crystal & symmetry & method & result & experiment \\
\hline
MgCoFe4O8 & R3m & HSE06 & electronic dielectric constant 4.96; index of refraction 2.23; birefringence δ 0.070; sub-gap reflectivity R 0.145; electronic polarizability 20.2 Å³ per formula unit & - \\
SrPdF$_5$ & C2/c & HSE06 & electronic dielectric constant 2.71; index of refraction 1.65; birefringence δ 0.302; sub-gap reflectivity R 0.060; electronic polarizability 10.3 Å³ per formula unit & - \\
MgAl2Cl8 & C2/c & r2SCAN and r2SCAN+rVV10 & electronic dielectric constant 2.61; lattice contribution to the permittivity ε$_{latt}$ 1.43; index of refraction 1.61; birefringence δ 0.042; sub-gap reflectivity R 0.055; electronic polarizability 23.2 Å³ per formula unit & - \\
NiSeO$_4$·H$_2$O & C2/c & r2SCAN+U and HSE06 & electronic dielectric constant 2.96; lattice contribution to the permittivity ε$_{latt}$ 2.95; index of refraction 1.72; birefringence δ 0.102; sub-gap reflectivity R 0.070; electronic polarizability 8.79 Å³ per formula unit & - \\
SrCoP$_2$O$_7$ & P2$_1$/c & HSE06 & electronic dielectric constant 2.73; index of refraction 1.65; birefringence δ 0.014; sub-gap reflectivity R 0.060; electronic polarizability 12.2 Å³ per formula unit & - \\
Sr3InAlO6 & R-3c & r²SCAN & electronic dielectric constant 3.69; lattice contribution to the permittivity ε$_{latt}$ 9.14; index of refraction 1.92; birefringence δ 0.076; sub-gap reflectivity R 0.099; electronic polarizability 16.8 Å³ per formula unit & - \\
CdGaON & Pca21 & r²SCAN & electronic dielectric constant 5.70; lattice contribution to the permittivity ε$_{latt}$ 5.60; index of refraction 2.39; birefringence δ 0.027; sub-gap reflectivity R 0.168; electronic polarizability 7.82 Å³ per formula unit & - \\
CsMnF$_4$·2H$_2$O & C2/c & r2SCAN+U and HSE06 & electronic dielectric constant 2.16; lattice contribution to the permittivity ε$_{latt}$ 2.86; index of refraction 1.47; birefringence δ 0.052; sub-gap reflectivity R 0.036; electronic polarizability 10.3 Å³ per formula unit & - \\
CdBe2Se3 & Fdd2 & r²SCAN & electronic dielectric constant 5.96; lattice contribution to the permittivity ε$_{latt}$ 3.02; index of refraction 2.44; birefringence δ 0.052; sub-gap reflectivity R 0.176; electronic polarizability 18.3 Å³ per formula unit & - \\
Ce$_3$Si$_6$N$_{11}$ & P4bm & HSE06 & electronic dielectric constant 4.93; index of refraction 2.22; birefringence δ 0.078; sub-gap reflectivity R 0.144; electronic polarizability 33.7 Å³ per formula unit & - \\
Na$_2$HgO$_2$ & I4/mmm & HSE06 & electronic dielectric constant 3.27; index of refraction 1.81; birefringence δ 0.182; sub-gap reflectivity R 0.083; electronic polarizability 7.85 Å³ per formula unit & - \\
BaMnMoO$_6$ & P312 & r2SCAN+U and HSE06 & electronic dielectric constant 4.59; index of refraction 2.14; birefringence δ 0.456; sub-gap reflectivity R 0.132; electronic polarizability 16.8 Å³ per formula unit; highest LO frequency of the IR-active modes 744 cm-1 & - \\
Ruddlesden-Popper bilayer calcium ruthenate & - & PBEsol+U & electronic dielectric constant 8.64; lattice contribution to the permittivity ε$_{latt}$ 11.0; index of refraction 2.94; birefringence δ 0.367; sub-gap reflectivity R 0.242; electronic polarizability 24.7 Å³ per formula unit & - \\
rock-salt barium selenide & - & HSE06 & electronic dielectric constant 4.70; index of refraction 2.17; birefringence δ 0.000; sub-gap reflectivity R 0.136; electronic polarizability 9.51 Å³ per formula unit & electronic permittivity = 4.97 (rock-salt), refractive index = 2.289 (at 560 nm) \\
rock-salt barium sulfide & Fm$\bar{3}$m & r2SCAN and r2SCAN+rVV10 & electronic dielectric constant 4.41; lattice contribution to the permittivity ε$_{latt}$ 8.20; index of refraction 2.10; birefringence δ 0.000; sub-gap reflectivity R 0.126; electronic polarizability 8.29 Å³ per formula unit & electronic permittivity = 4.64 (rock-salt), refractive index = 2.155 (at 589 nm) \\
Mg$_2$SnSiP$_4$ & I$\bar{4}$ & HSE06 & electronic dielectric constant 7.66; index of refraction 2.77; birefringence δ 0.078; sub-gap reflectivity R 0.220; electronic polarizability 30.1 Å³ per formula unit & - \\
Ca$_3$Mn(SO$_4$)$_2$(OH)$_6$·3H$_2$O & P6$_3$/mmc & r2SCAN+U and HSE06 & electronic dielectric constant 2.63; lattice contribution to the permittivity ε$_{latt}$ 3.59; index of refraction 1.62; birefringence δ 0.025; sub-gap reflectivity R 0.056; electronic polarizability 28.3 Å³ per formula unit & Ca3Mn(SO4)2(OH)6(H2O)3 (despujolsite, P-62c): refractive index = 1.682 (single crystal, at 589 nm, along c) \\
sodium hexahydroxyplatinate & P$\bar{3}$ & HSE06 & electronic dielectric constant 2.89; index of refraction 1.70; birefringence δ 0.134; sub-gap reflectivity R 0.067; electronic polarizability 12.1 Å³ per formula unit & - \\
BiAsO$_3$ & P2$_1$/c & r2SCAN and r2SCAN+rVV10 & electronic dielectric constant 5.11; lattice contribution to the permittivity ε$_{latt}$ 13.7; index of refraction 2.26; birefringence δ 0.094; sub-gap reflectivity R 0.149; electronic polarizability 10.3 Å³ per formula unit & - \\
gallium(III) sulfide & Imm2 & HSE06 & electronic dielectric constant 5.25; index of refraction 2.29; birefringence δ 0.051; sub-gap reflectivity R 0.154; electronic polarizability 15.4 Å³ per formula unit & Ga2S3 (β, monoclinic, Cc): size of the birefringence = 0.0239 (single crystal); Ga2S3 (γ, F-43m): electronic permittivity = 5.8 (298 K, infrared reflectivity) \\
Sr$_2$NiIrO$_6$ & P1 & r2SCAN+U and PBEsol+U & electronic dielectric constant 8.68; lattice contribution to the permittivity ε$_{latt}$ 12.3; index of refraction 2.95; birefringence δ 0.361; sub-gap reflectivity R 0.243; electronic polarizability 20.9 Å³ per formula unit & - \\
monetite (calcium hydrogen phosphate) & P1 & r²SCAN & electronic dielectric constant 2.68; lattice contribution to the permittivity ε$_{latt}$ 5.50; index of refraction 1.64; birefringence δ 0.038; sub-gap reflectivity R 0.058; electronic polarizability 6.62 Å³ per formula unit & CaHPO4 (monetite, P-1): refractive index = 1.614 (at 589 nm, single listed index) \\
silver(I) arsenate & C2/c & HSE06 & electronic dielectric constant 4.22; index of refraction 2.06; birefringence δ 0.032; sub-gap reflectivity R 0.119; electronic polarizability 14.5 Å³ per formula unit & - \\
NH$_4$AgWS$_4$ & I$\bar{4}$ & HSE06 & electronic dielectric constant 4.77; index of refraction 2.18; birefringence δ 0.236; sub-gap reflectivity R 0.138; electronic polarizability 24.3 Å³ per formula unit & - \\